First-principles data

According to DFT-r2SCAN, the Hf-Ti-Mo-Pt compound HfTi₃Mo₂Pt₂ (I4mm, tetragonal) (+2.4% biaxial strain in the (110) plane) has a V/N of 17 A^3/atom.
At the Hartree-Fock+SOC level, Li3Sc3Ag3Al2Ga (Imm2) shows a V/N of 19 A^3/atom.
According to DFT-HSE06, the Fe-Ga compound Fe₂Ga₃ (P3̄m1, trigonal) has a calculated band gap of 0.0 eV.
At the HSE06+D3 level, NBrCl (P1̄, triclinic) (+2.4% biaxial strain in the (100) plane, other dimensions held) shows a lowest Γ-point phonon frequency excluding acoustic modes (imaginary reported as negative) of -131.7 1/cm.
According to SG4, AlRh (I41/amd) (on the lattice of AlCu) has an average DOS within approximately ±0.2 eV of the Fermi level of 0.719 states/eV per atom, a ⟨vF⟩ of 4.080 10⁵ m/s, an intraband plasma frequency ωp (isotropic average) of 5.597 eV, an ab-plane unscreened plasma frequency of 5.550 eV, an intraband plasma energy for polarisation parallel to the c axis of 5.688 eV and a direction-averaged ρλ of 8.305 10⁻¹⁶ Ω m².
According to rev-vdW-DF2, YAgTe2 (P2/m) has a calculated band gap of 0.7 eV.
According to DFT-HSE06, TaV2C3 (P4/nmm) has a calculated band gap of 0.0 eV.
At the DFT-HSE06 level, Ta2W2MoN5 (P3m1) (+1.6% uniaxial strain along [0001]) shows an average DOS within approximately ±0.2 eV of the Fermi level of 0.364 states/eV per atom, a strain energy Es of 4.737 meV atom⁻¹ and a longitudinal stress in uniaxial tension (+) or compression (−) of 8.817 GPa.
At the BLYP+D3 level, potassium barium bismuth oxide (KBa₂BiO) (P4/mmm, tetragonal) shows a mh* (harmonic average over directions) of 0.145 m₀.
At the DFT-HSE06 level, lanthanum lead oxide (La₆Pb₃O₂) (I4/mmm, tetragonal) shows a V/N of 30 A^3/atom.
At the PET-OMat-S+D3(BJ) (machine-learned potential) level, 3R-copper(I) aluminate (+1% biaxial strain in the (10-10) plane) shows a strain energy Es of 2.946 meV atom⁻¹ and an average of the two in-plane principal stresses (tension taken as positive) of 4.615 GPa.
At the PET-OMat-S (machine-learned potential) level, indium scandium aluminum oxide (In₂ScAlO₆) (R3̄, rhombohedral) shows a K0 of 144 GPa.
According to DFT-HSE06, Mg2Cd2HgSeTe4 (Cm) (-3% biaxial strain in the (010) plane, other dimensions held) has a lowest Γ-point phonon frequency excluding acoustic modes (imaginary reported as negative) of 21.79 1/cm.
At the DFT (LDA) level, the Sc-Hf-Mo compound ScHfMo₄ (F4̄3m, cubic) shows an average DOS within approximately ±0.2 eV of the Fermi level of 0.721 states/eV per atom.
At the rev-vdW-DF2 level, the Fe-Co-Ga compound FeCo₄Ga₃ (P4/mmm, tetragonal) shows an average DOS within approximately ±0.2 eV of the Fermi level of 0.565 states/eV per atom, a near-EF spin polarization of 3.47 % and a maximum local spin moment of 2.737 μ_B.
At the PET-MAD-S 1.6+D3(BJ) (machine-learned potential) level, TlHSe (P1̄, triclinic) shows a G_VRH of 8.10 GPa, a VRH Young's modulus of 19.59 GPa and a νH of 0.210.
According to HISS, the La-Ag-Al compound La₂AgAl₇ (P4mm, tetragonal) has a K0 of 79 GPa.
At the DFT (LDA) level, α-beryllia (+1% uniaxial strain along [11-20]) shows a calculated band gap of 7.6 eV. Measurements on unstrained BeO (bromellite, P63mc) find a band gap of 10.2 eV.
According to DFT-r2SCAN, Ti6SeO5 (P-62m) has a largest normal-mode wavenumber at the simulation cell's Brillouin-zone center of 485.8 1/cm and an excess enthalpy over a mechanical mixture of P6̄m2 TiO and P6̄m2 TiSe of 246.9 meV atom⁻¹.
At the DFT-r2SCAN level, gamma′-TiNi₃ (remark: without LO-TO splitting) shows an ω_max(Γ) of 279 1/cm.
At the DFT-PBEsol level, B2 PdCu (Pm3̄m, cubic) (at 16 GPa) shows an average DOS within approximately ±0.2 eV of the Fermi level of 0.935 states/eV per atom and a ⟨vF⟩ of 3.267 10⁵ m/s.
At the PET-MAD-S 1.6 (machine-learned potential) level, Be₂Cd₂STe₃ (Pmm2, orthorhombic) shows a V/N of 26 A^3/atom.
According to SCAN, cubic zinc telluride has a V/N of 28 A^3/atom. Experiment gives it a volume of 28.22 Å³/atom (diffraction).
At the DFT-PBEsol level, the Pd-Pt-Bi compound PdPt₂Bi₂ (R3̄m, rhombohedral) (+1% biaxial strain in the (0001) plane) shows a V/N of 21 A^3/atom.
At the DFT-r2SCAN level, vanadium tungsten aluminum carbide (V₃WAl₂C₂) (P3m1, trigonal) (remark: doubtful) shows a phonon-limited resistivity along the c axis at room temperature of 73.80 μΩ cm.
At the r2SCAN-L level, InAl2N3 (Cmc21) shows a V/N of 12 A^3/atom.
At the DFT-HSE06 level, scandium aluminum nitride (Sc₂AlN₃) (Immm, orthorhombic) (at 2.5 GPa) shows a calculated Eg (direct) of 2.861 eV.
According to DFT-HSE06, the Ba-Mg-In-Al compound Ba₂MgInAl₆ (C222, orthorhombic) has a calculated band gap of 0.0 eV.
According to r2SCAN-L, Si4Ge3Sn (Pm) (remark: doubtful: the gap is so narrow that the bands may be crossed or inverted) has a calculated Eg (direct) of 0.037 eV.
According to WC, titanium aluminum nitride (Ti₆Al₂N) (Fm3̄m, cubic) has a calculated band gap of 0.0 eV.
According to DFT-PBEsol, zirconium sulfide (Zr₂S) (P3̄m1, trigonal) (remark: doubtful: two programs disagree under PBEsol) has a V/N of 20 A^3/atom.
According to DFT-PBEsol, lithium zinc gallium selenide (LiZn₂GaSe₄) (I4̄2m, tetragonal) has a ΘD (elastic) of 256.0 K.